{"formula": "Sc6MnGeN", "sg": "F-43m", "xc": "PET-OMat-S (machine-learned potential)", "volume per atom [A^3/atom]": 18.8}
{"formula": "zinc metatitanate", "sg": "R3̄", "xc": "rigid-ion Morse (force field)", "volume per atom [A^3/atom]": 10.5}
{"formula": "sulphur", "sg": "Cmme", "xc": "HSE06+D3", "volume per atom [A^3/atom]": 26.0, "experimental value": "S (Fddd): volume = 25.78 Å³/atom (diffraction)"}
{"formula": "MoSn4S8Se2", "sg": "P3m1", "xc": "rev-vdW-DF2", "volume per atom [A^3/atom]": 22.5}
{"formula": "Al3 Au4 Ba3 Cd1", "sg": "Cm", "xc": "PET-MAD-S 1.6 (machine-learned potential)", "volume per atom [A^3/atom]": 25.2}
{"formula": "C₁₂H₁₂Br₄CuN₂", "sg": "P1̄", "case": "under 4 GPa pressure", "xc": "HSE06+D3(BJ)", "volume per atom [A^3/atom]": 10.2, "experimental value": "C12H12Br4CuN2 (P-1) at ambient pressure: volume = 12.62 Å³/atom (120 K, diffraction)"}
{"formula": "C₁₇H₂₂O₅S", "sg": "P1", "case": "under 3 GPa pressure", "xc": "HSE06+D3(BJ)", "volume per atom [A^3/atom]": 7.7, "experimental value": "C17H22O5S (P1) at ambient pressure: volume = 9.11 Å³/atom (100 K, diffraction)"}
{"formula": "C3 Ti3 V1", "sg": "Cmcm", "xc": "PBEsol", "volume per atom [A^3/atom]": 10.9}
{"formula": "Ba1 O2 Pb1", "sg": "P4/mmm", "xc": "r2SCAN", "volume per atom [A^3/atom]": 19.5}
{"formula": "RuWPtAl", "sg": "F-43m", "xc": "r2SCAN", "volume per atom [A^3/atom]": 14.8}
{"formula": "Cu2 Hf3 Ti1", "sg": "Amm2", "xc": "PBEsol", "volume per atom [A^3/atom]": 17.4}
{"formula": "Cl5 Cs2 In1", "sg": "P4/mmm", "xc": "r2SCAN", "volume per atom [A^3/atom]": 36.1}